First-principles data

SevenNet-0 (machine-learned potential) run on AlFeGe [P4_2/mmc, No. 131] (remark: without LO-TO splitting) finished: highest Γ-point phonon frequency = 325 1/cm
hybrid DFT (HSE06) run on CuHf3 [P4/mmm, No. 123] finished: volume per atom = 19.9 Å³ per atom
DFT (r2SCAN) run on BaBr4H2Sr [P1, No. 1], P1 chemical order, 50% hetero-pairs finished: total-energy difference E − E(ordered Pm) = 5.450 meV/atom
hybrid DFT (HSE06) run on Al4BaO7 [C2/c, No. 15], +3.6% uniaxial deformation along [001], cell otherwise fixed finished: theoretical band gap = 5.46 eV
DFT (r2SCAN) run on MgPb2Te4Zn [R3m, No. 160] (remark: doubtful: it includes the strain energy of another functional's geometry) finished: formation enthalpy = -0.52 eV atom⁻¹
hybrid DFT (HSE06) run on SnCd3S4 [Pm] finished: average distance from the Sn site to its 4 nearest neighbors = 2.767 Å
hybrid DFT (HSE06) run on Ge2TeS3 [C2], +1% uniaxial strain along [010] finished: theoretical lowest direct bandgap = 2.803 eV, 50th-percentile optical transition energy = 6.152 eV
hybrid DFT (HSE06) run on Au2Nb [P6/mmm, No. 191] finished: theoretical band gap = 0.00 eV
MACE-MPA-0 (machine-learned potential) run on CoMo3Ni2Si3 [P3m1, No. 156] finished: bulk modulus K = 176 GPa
MACE-MPA-0 (machine-learned potential) run on Sc3ZnS [Cmcm] finished: bulk modulus K = 74 GPa
rigid-ion Morse (force field) run on orthorhombic perovskite CaO3Zr, at 12 gigapascals finished: volume per atom = 12.2 Å³ per atom; vs measured: CaO3Zr (Pnma) at ambient pressure: volume = 12.87 Å³/atom (diffraction)
DFT (r2SCAN) run on Ir2MgO6 [Cmmm, No. 65] finished: mass density = 8.679 g/cm³, average nearest-neighbor distance = 1.944 Å, a = 6.360 Å, cell length b = 6.468 Å, c = 9.390 Å
HSE06+D3(BJ) run on Te2Zr [P6_3mc, No. 186] finished: N(E) within ~0.2 eV of EF = 0.166 states/eV per atom
WC run on CaO8S2Sr [R-3, No. 148], uniaxial strain ε = -0.8% along [0001] finished: hole effective mass (harmonic mean over directions) = 2.857 m₀
hybrid DFT (HSE06) run on GaIn3N3As [P3m1] finished: theoretical band gap = 0.00 eV
PET-OMat-S (machine-learned potential) run on AgFePt2 [P4/mmm, No. 123] finished: GH = 58.72 GPa, polycrystalline Young's modulus (Hill) = 156.0 GPa, second-order elastic constant C11 = 246.7 GPa, second-order elastic constant C12 = 73.31 GPa, second-order elastic constant C13 = 127.2 GPa, second-order elastic constant C33 = 214.8 GPa
HISS run on In2N4SnZn [Pm, No. 6], using the ZnGa2SnN4 cell parameters finished: theoretical band gap = 1.90 eV
DFT (PBEsol) run on Ga2PtNiN [P4/mmm], at 10 GPa finished: N(E) within ~0.2 eV of EF = 0.380 states/eV per atom, GH = 30.82 GPa, polycrystalline Young's modulus (Hill) = 88.21 GPa, second-order elastic constant C11 = 246.1 GPa, second-order elastic constant C12 = 186.4 GPa, second-order elastic constant C13 = 166.4 GPa
rigid-ion Morse (force field) run on Ba2O6SnTi [Fm-3m, No. 225] finished: volume per atom = 13.4 Å³ per atom
DFT (r2SCAN) run on HfN4Sc3 [Cmmm, No. 65] finished: N(E) within ~0.2 eV of EF = 0.138 states/eV per atom
DFT (PBEsol) run on USn3 [Pm-3m] (remark: not the ground state) finished: a = 4.542 Å, mass density = 10.53 g/cm³, average nearest-neighbor distance = 3.212 Å; vs measured: a = 4.626 Å (Cu3Au type, 298 K, X-ray diffraction), density = 10 g/cm³ (X-ray diffraction)
DFT (r2SCAN) run on Cu4O3 [I41/amd], +1.5% uniaxial strain along [100], other dimensions held finished: average nearest-neighbor distance = 1.865 Å, smallest first-neighbour distance of copper = 1.830 Å, longest center-to-vertex distance in the Cu coordination polyhedron = 1.995 Å
MACE-MPA-0 (machine-learned potential) run on Ni7Cu3 [C2/m] finished: lowest zone-center optical phonon frequency (negative if imaginary) = 111.3 1/cm
QSGW run on CdHfO3 [R-3, No. 148] finished: theoretical lowest direct bandgap = 5.634 eV